First-principles data

| formula | space group | case | method | remark | calculated band gap [eV] | measured |
|---|---|---|---|---|---|---|
| CsI2F | P4/mmm | - | DFT (PBEsol) | - | 1.1 | - |
| RuNi2Cu2Al5 | P4/mmm | (110) surface plane, 4.2 Å thick | hybrid DFT (HSE06) | - | 0.0 | - |
| AgCu3 | - | film with its surfaces parallel to the (110) planes, ≈8-Å-thick layer, film plane {100} in the underlying cubic frame, outermost Ag exchanged for In | SOGGA | - | 0.0 | - |
| CaAu2AgAl2 | P-3m1 | (11-20) surface plane, 8.9 Å thick | hybrid DFT (HSE06) | - | 0.0 | - |
| W6Mo | I4/mmm | (001) surface plane, 11.0 Å thick | hybrid DFT (HSE06) | - | 0.0 | - |
| RuCuZn2 | - | film with its surfaces parallel to the (110) planes, ~8 Å thick | hybrid DFT (HSE06) | - | 0.0 | - |
| AuCu3 | I4/mmm | (100) surface plane, 7.4 Å thick | DFT (PBEsol) | - | 0.0 | bulk AuCu3 (phase not stated): band gap 0 eV (metallic, no gap) |
| La2PdNiCu | P2_1/m | (010) surface plane, 4.1 Å thick | HSEsol | - | 0.0 | - |
| NbAu4Ag | P4/mmm | (110) surface, 4.1 Å film | DFT-LDA | - | 0.0 | - |
| InAlP2 | I-42d | (110) surface plane, 8.0 Å thick | hybrid DFT (HSE06) | - | 2.2 | Al0.5In0.5P (alloy, F-43m): smallest direct gap 2.61 eV (film, 6e+17 carriers per cm³, p-type cladding layer in laser structure, photoreflectance) |
| Hf3GaN | Cmcm | (110) surface plane, 12.7 Å thick | DFT (r2SCAN) | - | 0.0 | - |
| Zn2Ge3O8 | C2/m | (100) surface, 14.4 Å film | DFT (PBEsol) | - | 2.4 | - |
| Ta4IrCo | P4/mcc | (101) surface plane, 3.9 Å thick | hybrid DFT (HSE06) | - | 0.0 | - |
| LaMn2SiN | Cmcm | (100) surface plane, 5.7 Å thick | DFT (r2SCAN) | not the ground state | 0.0 | - |
| SrZnGa2Sn | Imm2 | (100) surface plane, 8.9 Å thick | HISS | - | 0.0 | - |
| Ti4CSb2 | - | film with its surfaces parallel to the (001) planes, about 14 Å thick, orientation given in the ordered crystal's axes, with scandium in place of the outermost titanium | DFT (PBEsol) | - | 0.0 | - |
| MgCdHgS3 | Imm2 | (010) surface, 4.1 Å film | hybrid DFT (HSE06) | - | 2.8 | - |
| Ba2ZrTiO6 | Fm-3m | - | PBE0 | - | 4.7 | Ba2ZrTiO6 (alloy, Pm-3m): band gap 3.3 eV (diffuse reflectance) |
| LaYC4 | P4/nmm | - | v2-sregTM | - | 0.0 | - |
| CaMgAl | P-62m | (10-10) surface plane, 6.8 Å thick | hybrid DFT (HSE06) | - | 0.0 | - |
| Nb3V4Sn2 | P-3m1 | - | SG4 | - | 0.0 | - |
| ZrSn2SSe5 | Cm | - | DFT-LDA | doubtful: the gap is so narrow that the bands may be crossed or inverted | 0.1 | - |
| InGaSb2 | Pmc2_1 | (110) surface plane, 3.9 Å thick | GW (G0W0@PBEsol) | - | 2.2 | bulk Ga0.5In0.5Sb (alloy, F-43m): band gap 0.34 eV |
| Ta3WMo | C2/m | (001) surface plane, 11.1 Å thick | r²SCAN+SOC | - | 0.0 | - |
| HfAg4Zn5 | P4/mmm | (110) surface plane, 4.3 Å thick | DFT (PBEsol) | - | 0.0 | - |
| Ni3AsS | - | film with its surfaces parallel to the (010) planes, around 13 Å in thickness, indices relative to the ordered structure's axes | hybrid DFT (HSE06) | - | 0.0 | - |
| Al2Si2O7 | - | film with its surfaces parallel to the (010) planes, about 12 Å thick, orientation given in the ordered crystal's axes, with scandium in place of the outermost aluminum | hybrid DFT (HSE06) | - | 5.4 | - |
| diindium selenide | P6_3/mmc | (0001) surface plane, 22.5 Å thick | HSEsol+SOC | - | 0.0 | - |
| ScHfAg4 | P4/mmm | - | hybrid DFT (HSE06) | - | 0.0 | - |
| Ta2NbRu | Fm-3m | (110) surface plane, 6.8 Å thick | hybrid DFT (HSE06) | - | 0.0 | - |
| LaGa2Si2 | P-3m1 | (10-11) surface plane, 13.0 Å thick | hybrid DFT (HSE06) | - | 0.0 | - |
| NiAuSn3 | P21/c | (110) surface, 9.2 Å film | hybrid DFT (HSE06) | - | 0.0 | - |